{"formula": "monoclinic CsLiTeBr₄Cl₂", "sg": "C2", "case": "at a pressure of 4 GPa", "xc": "HSE06 hybrid DFT", "calculated electronic band gap [eV]": 3.06}
{"formula": "monoclinic NbCr₃C₂N₂", "sg": "C2/m", "xc": "r2SCAN meta-GGA", "average distance from the Nb site to its 6 nearest neighbors [angstrom]": 2.161}
{"formula": "rhombohedral potassium niobium oxide", "sg": "R3m", "case": "-4.5% (112̄0) biaxial strain", "xc": "r2SCAN meta-GGA", "cell volume per atom [Å³ per atom]": 12.3, "expt.": "unstrained KNbO3 (P4mm): volume 12.98 Å³/atom (diffraction)"}
{"formula": "YIn2AlAs4", "sg": "I4/mmm", "xc": "DFT (PBEsol)", "calculated electronic band gap [eV]": 0.00}
{"formula": "Y4SeTe5", "sg": "C2/m", "xc": "r2SCAN meta-GGA", "distance from selenium to the closest atom in its first coordination shell [angstrom]": 3.057, "longest center-to-vertex distance in the Se coordination polyhedron [angstrom]": 3.105}
{"formula": "tetragonal K₄Mg₄As₂BiSb", "sg": "I4mm", "xc": "DFT (PBEsol)", "ΔHf [eV/atom]": -0.60}
{"formula": "tetragonal Hg₂SiS₄", "sg": "I4̄2m", "xc": "MACE-MPA-0 (machine-learned potential)", "remark": "without LO-TO splitting", "highest optical phonon frequency at Γ [cm⁻¹]": 494}
{"formula": "trigonal Pt₂Pb₃", "sg": "P3̄m1", "xc": "r2SCAN meta-GGA", "theoretical density [g/cm^3]": 13.71, "average nearest-neighbor distance [angstrom]": 2.846, "cell length a [angstrom]": 4.627, "unit-cell edge length c [angstrom]": 6.606, "mean first-shell distance ⟨R⟩ for the Pb site [angstrom]": 3.196}
{"formula": "cubic Ca₂Rh", "sg": "Fm3̄m", "xc": "AM05", "remark": "doubtful: it includes the strain energy of another functional's geometry", "ΔHf [eV/atom]": -0.10}
{"formula": "rhombohedral Pb₃ZnS₂Se₂", "sg": "R3m", "xc": "PET-MAD-S 1.6 (machine-learned potential)", "remark": "without LO-TO splitting", "highest optical phonon frequency at Γ [cm⁻¹]": 249}
{"formula": "tetragonal VWMoMn", "sg": "P4₂/mmc", "xc": "MACE-MPA-0 (machine-learned potential)", "remark": "without LO-TO splitting", "highest optical phonon frequency at Γ [cm⁻¹]": 275}
{"formula": "Sc2GeBr2", "sg": "R-3m", "xc": "r2SCAN+D3(BJ)", "ΔHf [eV/atom]": -1.66}